Crystal & Space group & Case & Theory & Remark & Result & experimental value \\
\hline
bismuth antimonide & R3m & +3% biaxial strain parallel to (11$\bar{2}$0) & PBEsol & - & volume 33.6 Å³/atom & - \\
Cd2GaIn3O8 & R-3m & - & MACE-MPA-0 (machine-learned potential) & - & elastic constant C44 41.81 GPa; Poisson's ratio (Hill average) 0.342; longitudinal speed of sound in a polycrystal 5.410 km/s; transverse speed of sound in a polycrystal 2.652 km/s; elastic Debye temperature 369.8 K & - \\
1T-niobium diselenide & P$\bar{3}$m1 & - & PBE+D3(BJ) & without LO-TO splitting & top optical phonon 310 cm-1 & - \\
C & Fd-3m & - & PBE & - & volume 5.7 Å³/atom & volume = 5.67 Å³/atom (diffraction) \\
HfW2Ge3Si3 & I4mm & - & PET-OMat-S (machine-learned potential) & - & volume 15.3 Å³/atom & - \\
BiGaInP & P3m1 & - & PBE & doubtful & density of states within about 0.2 eV of the Fermi level 0.284 states/eV per atom & - \\
Br$_{3}$CsCu$_{2}$ & Cmcm & constrained to the CsCu$_{2}$I$_{3}$ lattice & PBEsol & - & mean electron mass 0.34 m_e & - \\
CoNiIn & P3m1 & - & PBEsol & - & net moment 0.37 μB/atom & - \\
zinc-blende cadmium sulphide & F$\bar{4}$3m & at 3 GPa & PBE0 & - & calculated smallest direct gap 2.699 eV & CdS (sphalerite, F-43m) at ambient pressure: band gap = 2.42 eV (298 K) \\
ScVZr$_{2}$ & Pmm2 & - & PET-OMat-S (machine-learned potential) & - & bulk modulus 68 GPa & - \\
AuCo$_{2}$Ge$_{4}$Pd & Pm & - & PBE & - & density 9.577 g/cm³; mean distance to the nearest neighbour 2.430 Å; lattice constant a 5.619 Å; lattice constant b 3.566 Å; lattice constant c 6.161 Å; β of the conventional cell 90.51 ° & - \\
S$_{2}$SeTeZn$_{4}$ & Pmm2 & - & PBEsol & doubtful & static permittivity 10.4 & - \\
AlCoNiRu & F$\bar{4}$3m & - & PBEsol & - & bulk modulus 217 GPa & - \\
BrClP$_{2}$Zr$_{2}$ & - & 2D sheet, in-plane strain: -1%, biaxial & AM05 & doubtful & work function 3.86 eV & - \\
trigonal GST-147 & - & -1% biaxial strain parallel to (0001) & HSE06@PBE & doubtful: the step to a band edge, which was taken from another method's bands, may not hold here & calculated smallest direct gap 0.304 eV & - \\
BaAg2ZrTe4 & Cmm2 & - & r2SCAN & doubtful: it includes the strain energy of another functional's geometry & energy of formation -0.87 eV/atom & - \\
C$_{2}$Ge$_{3}$PbSi$_{4}$ & R3m & -1.2% biaxial strain parallel to (0001) & GFN1-xTB (tight binding) & - & density of states within about 0.2 eV of the Fermi level 0.257 states/eV per atom & - \\
cubic Laves phase HfNi$_{2}$ & - & - & r2SCAN & without LO-TO splitting & top optical phonon 356 cm-1 & - \\
AgIr & P$\bar{6}$m2 & - & PBE & - & density of states within about 0.2 eV of the Fermi level 1.236 states/eV per atom & - \\
ordered SnS$_{0.5}$Se$_{1.5}$ & P3m1 & +1% biaxial strain parallel to (0001) & LDA & - & volume 23.8 Å³/atom & - \\
NiO$_{6}$Sr$_{2}$Te & I4/m & - & PBE & not the ground state & largest spin moment on one atom 1.525 μB & - \\
matlockite-type neodymium oxychloride & - & constrained to the NdOBr lattice & PBEsol & - & mean distance to the nearest neighbour 2.584 Å; mean distance from the Cl site to its 18 nearest neighbours 3.520 Å & - \\
Hg3Bi2 & Pn-3m & on the lattice of Sn3Bi2 & PBEsol & - & mean distance to the nearest neighbour 3.119 Å; mean distance from the Hg site to its 4 nearest neighbours 3.119 Å & - \\
Ta2NbW2C5 & R-3m & +3% biaxial strain in the (0001) plane, other dimensions held & PBEsol & doubtful & density of states within about 0.2 eV of the Fermi level 0.375 states/eV per atom & - \\
AlInPSb & R3m & -2% biaxial strain parallel to (0001) & PBEsol & - & lowest optical phonon at the zone centre (negative if imaginary) 48.14 cm⁻¹ & - \\
β-silicon nitride & P6$_{3}$/m & +2.4% (0001) biaxial strain, out-of-plane dimension fixed & MACE-MPA-0+D3(BJ) (machine-learned potential) & - & energy relative to the unstrained cell 21.61 meV/atom; mean in-plane stress, positive in tension 13.11 GPa & - \\
ordered Si$_{0.5}$Ge$_{0.25}$Sn$_{0.25}$ & P$\bar{4}$m2 & under uniaxial strain of -2% in the [001] direction & GFN1-xTB (tight binding) & - & lowest optical phonon at the zone centre (negative if imaginary) 37.08 cm⁻¹ & - \\
La$_{4}$O$_{12}$Zr$_{3}$ & R$\bar{3}$ & +1.6% biaxial strain parallel to (10$\bar{1}$0) & PET-MAD-S 1.6 (machine-learned potential) & - & volume 14.0 Å³/atom & - \\
ordered TiSi$_{0.5}$Ge$_{0.5}$ & P2/m & under uniaxial strain of -1.2% in the [100] direction & PET-OMat-S (machine-learned potential) & - & lowest optical phonon at the zone centre (negative if imaginary) 93.78 cm⁻¹ & - \\
C$_{2}$NbSi & P3m1 & under uniaxial strain of +1.5% in the [1$\bar{1}$00] direction & AM05 & - & density of states within about 0.4 eV of the Fermi level 0.407 states/eV per atom & - \\
half-Heusler HfNiSi & - & - & HSE06 & - & calculated smallest direct gap 1.593 eV & - \\
C$_{7}$Mo$_{2}$W$_{5}$ & Cm & under uniaxial strain of +3.6% in the [001] direction & PBE & - & calculated band gap 0.00 eV & - \\